Simulation summary

Within PBE, HfSn2GeO8 in P2/m is found to have a Sn-site bond length averaged over the 6 nearest neighbours of 2.086 Å.
Within PBEsol, TiRuTe in F-43m (+1.5% biaxial strain in the (111) plane) is found to have an electron band mass of 0.62 m₀.
CuSrH3 in Pm-3m (on the lattice of CuBaH3) was studied in PBEsol, where its avg. NN distance rNN equals 2.095 Å and its Sr-site bond length averaged over the 12 nearest neighbours equals 2.736 Å.
Within PBE, K2NaScF6 in P4/mmm is found to have a theoretical minimum direct band gap of 4.941 eV.
Within PBEsol, Ge3Si5 in Pmm2 (+1% biaxial strain in the (001) plane) is found to have an E_strain of 1.964 meV per atom and an average of the two in-plane principal stresses (tension taken as positive) of 1.492 GPa.
Zn2SiGeP4 in Pc was studied in MACE-MPA-0 (machine-learned potential), where its atomic volume equals 20.1 A^3/atom.
YGaAl4N6 in Cm (+4.5% biaxial strain in the (100) plane, other dimensions held) was studied in PBEsol, where its electron band mass equals 0.22 m₀.
CsCu3S2 in P-3m1 (-3% uniaxial strain along [1-100]) was studied in HSE06, where its theoretical minimum direct band gap equals 2.586 eV.
pyrochlore Y2Hf2O7 in Fd-3m (at 4 GPa) was studied in PBEsol, where its atomic volume equals 12.5 A^3/atom.
Experiment gives Ru (P63/mmc) at ambient pressure a band gap of 0 eV (a metal, no gap). Within AM05, hexagonal close-packed Ru (at 7.5 GPa) is found to have a theoretical band gap of 0.00 eV.
Ga3AlP4 in R3m (at 1.5 GPa) was studied in PBE, where its electron band mass equals 0.42 m₀.
Experiment gives TaS2 (P63/mmc) a volume of 19.18 Å³/atom (diffraction). Within LDA, 2H-TaS2 is found to have an atomic volume of 18.1 A^3/atom.
A two-dimensional structure of As2S3 was studied in PBEsol+D3, where its theoretical band gap equals 1.79 eV.
In2GaAlO6 in R3 was studied in PBE, where its electron band mass equals 0.20 m₀.
Within LDA, a two-dimensional structure of WMo3O12 (-2% biaxial strain in its plane) (remark: doubtful) is found to have an electron affinity χ of 7.61 eV.
Nb4AsP3 in C2 (-0.8% biaxial strain in the (001) plane) was studied in PBEsol, where its longest center-to-vertex distance in the As coordination polyhedron equals 2.563 Å and its strain along the (001) plane normal equals 0.332 %.
MgZn3O4 in Pm (at 6 GPa) was studied in MACE-MPA-0 (machine-learned potential), where its atomic volume equals 11.8 A^3/atom.
Measurements on SiC (P63mc) find a band gap of 3.23 eV (4H, approximate). Within HSE06, 4H-SiC in P63mc is found to have a theoretical band gap of 3.19 eV.
Li2PbHfSe4 in Pmm2 (at 2 GPa) was studied in PBEsol, where its atomic volume equals 21.7 A^3/atom.
K4AlTaCl12 in R-3m was studied in PBEsol, where its ΔHf equals -1.73 eV per atom.
SiPb in F-43m was studied in PW91, where its atomic volume equals 30.8 A^3/atom.
SnSi3 in R3m was studied in PBEsol (remark: doubtful: the gap is so narrow that the bands may be crossed or inverted), where its theoretical minimum direct band gap equals 0.335 eV.
Cd5HgS6 in Cm (+1.5% biaxial strain in the (001) plane, other dimensions held) was studied in PBEsol, where its avg. NN distance rNN equals 2.550 Å, its min. Cd–1NN distance equals 2.547 Å and its longest center-to-vertex distance in the Cd coordination polyhedron equals 2.555 Å.
Within r2SCAN, K6MnCl8 in Fm-3m is found to have a net spin moment of 0.33 μB per atom.
Li2CuGaAs2 in R3m (at 10 GPa) was studied in PBEsol, where its density of states within about 0.2 eV of the Fermi energy equals 0.074 states/eV per atom.
Within r2SCAN, Ti3NbSi8 in Cm is found to have an atomic volume of 14.3 A^3/atom.
SnSi7 in R3 was studied in PBE, where its lowest ω_opt(Γ) (< 0 if imaginary) equals 94.18 1/cm.
LaPd2As2 in I4/mmm (+1% biaxial strain in the (001) plane) was studied in PBE (remark: without LO-TO splitting), where its top zone-centre optical mode equals 230 1/cm.
Pb2TiSnO6 in Pmm2 (-0.5% uniaxial strain along [100]) was studied in MACE-MPA-0 (machine-learned potential), where its atomic volume equals 13.7 A^3/atom.
Within mBJ, Na2GeO3 in Cmc2_1 (at 20 GPa) is found to have an electron band mass of 0.61 m₀.
Ba2PbTiO6 in Fm-3m was studied in PBEsol, where its mass per unit volume equals 7.383 g/cm^3, its avg. NN distance rNN equals 2.175 Å, its a equals 8.257 Å and its Pb-site bond length averaged over the 6 nearest neighbours equals 2.165 Å.
La2NiTiO6 in Fm-3m was studied in vdW-DF-C09, where its net spin moment equals 0.20 μB per atom.